First-principles data

According to DFT-PBEsol, ZnS in P63mc (-0.8% biaxial strain in the (11-20) plane) has a volume of 19 Å³ per atom. In experiments on unstrained ZnS (16-layer polytype, P63mc), the volume is 19.78 Å³/atom (diffraction). According to MACE-MPA-0 (machine-learned potential), InAl3O6 in R-3 (R3 order with 12% unlike pairs) has a volume of 10 Å³ per atom. According to optB88-vdW, cubic lanthanum dihydride has a volume of 15 Å³ per atom. In experiments on it, the volume is 15.00 Å³/atom (diffraction). At the PET-OMAD-S (machine-learned potential) level, Mg2ZnSe2S in Cmc21, #36 shows a volume of 24 Å³ per atom. At the MACE-MPA-0 (machine-learned potential) level, BeZnS2 in R3m, #160 (biaxially strained by +2% in the (0001) plane) shows a volume of 18 Å³ per atom. According to PET-MAD-S 1.6 (machine-learned potential), Th5Sb3 in P63/mcm, #193 (pressure: 2 GPa) has a volume of 29 Å³ per atom. At the DFT-r2SCAN level, TiRuNi2Si8 in P2/m (at 4 GPa) shows a volume of 14 Å³ per atom. At the DFT-PBE level, ScBN2 in C2/m, #12 shows a volume of 9 Å³ per atom. At the MACE-MPA-0 (machine-learned potential) level, ThCr2Si2-type BaNi2As2 (biaxially strained by +1.5% in the (001) plane) shows a volume of 20 Å³ per atom. At the PET-OMAD-S (machine-learned potential) level, cubic rubidium germanium iodide shows a volume of 39 Å³ per atom. Experimentally, RbGeI3 (Pm-3m) has a volume of 43.07 Å³/atom (diffraction). At the DFT-PBEsol level, ordered Si1.5Ge1.5N4 in P-6, #174 shows a volume of 11 Å³ per atom. According to DFT-PBEsol, NbWCo4 in P-6m2, #187 has a volume of 12 Å³ per atom. At the rigid-ion Morse (force field) level, ZrO2 in P3121 shows a volume of 28 Å³ per atom. Measurements on ZrO2 (P21/c) find a volume of 11.73 Å³/atom (298 K, diffraction). At the DFT-PBEsol level, B1 calcium selenide shows a volume of 25 Å³ per atom. According to PET-OMat-S (machine-learned potential), Ga3AlAs3P in Pm, #6 has a volume of 23 Å³ per atom. At the revTPSS level, Pb4SnTe5 in I4/mmm, #139 shows a volume of 34 Å³ per atom.